Formula, Space group, System, Functional, Computed energy gap [eV], experiment
NbPtMoS7, C2/m, no spin, r2SCAN+D4, 0.00, -
Cd₄Se₃S, Pmn2₁, -, G0W0 with spin-orbit coupling, 1.85, -
TlAuBr3, Cmc21, -, HSE06+D3, 0.00, -
Ag₂CdSiS₄, Pc, -, hybrid DFT (HSE06), 2.59, "Ag2CdSiS4 (Pmn21): band gap = 2.56 eV (powder, diffuse reflectance)"
Y₂N, P3̄m1, no spin, rev-vdW-DF2, 0.00, -
CuHg2GaTe4, I-42m, -, hybrid DFT (HSE06), 0.59, -
Ca₇InNb₈F₄₈, P1̄, -, hybrid DFT (HSE06), 0.00, -
SrAs₂, P2₁/m, -, hybrid DFT (HSE06), 0.00, -